DFT results

CuKCl2 [#122], under biaxial strain of +0.75% in the (001) plane; MS1; calculated direct band gap: 1.704 eV
RuWV4 [#65]; RPA@r2SCAN; formation energy: -0.24 eV atom⁻¹
CdGe2O5 [#15]; HSE06; volumetric mass density: 6.150 g/cm³; mean NN distance: 1.829 Å; unit cell dimension a: 6.619 Å; lattice parameter b: 8.670 Å; unit cell dimension c: 6.979 Å; conventional unit-cell parameter β: 114.4 degrees
CuRuTi2 [#225]; BEEF-vdW; single-crystal elastic constant C44: 73.59 GPa; directionally averaged bare plasma frequency: 3.877 eV; ρ0λ averaged over transport directions: 10.72 10⁻¹⁶ Ω m²; ν (Hill average): 0.383
L12 Ir3Ti, P = 5 GPa; PBEsol; atomic volume: 13.9 Å³ per atom; vs measured: Ir3Ti (Pm-3m) at ambient pressure: volume 14.36 Å³/atom (diffraction)
RhCuO2 [#12]; PBEsol; Voigt–Reuss–Hill shear modulus: 46.15 GPa; Young's modulus (Voigt–Reuss–Hill average): 127.9 GPa; ν (Hill average): 0.386; longitudinal sound velocity vl (polycrystalline): 5.894 km s⁻¹; polycrystalline transverse sound velocity: 2.542 km s⁻¹; ΘD (elastic): 378.4 K
HfSr2Se4 [#55], in the Sr2HfS4 lattice; PBEsol (remark: doubtful); average electronic part of the relative permittivity: 8.324; static refractive index n(0) averaged over directions: 2.885
GaInCa2As2 [#99], P = 3 GPa; HSE06; softest optical mode frequency at q = 0 (negative if unstable): 51.70 cm-1
CdMgSe2 [#160]; PBEsol on HSE06 bands+SOC; direction-averaged μe at 300 K: 419.3 cm²/(V s); ab-plane electron mobility μe at T = 300 K: 424.2 cm²/(V s); μe,∥c (300 K): 409.5 cm²/(V s); μe along the stress axis at 300 K: 409.5 cm²/(V s); mean transverse electron mobility (⊥ to the loading axis, 300 K): 424.2 cm²/(V s); directionally averaged hole mobility at 300 K: 37.28 cm²/(V s)
WMo2S5Se [P3m1]; PBEsol+SOC; reciprocal of the direction-averaged inverse hole effective mass: 0.883 m_0
Ti2CuPd5 [I4/mmm]; TASK; calculated band gap: 0.00 eV
ZnMn3S2Te2 [#160]; LDA (remark: not the ground state); calculated band gap: 0.00 eV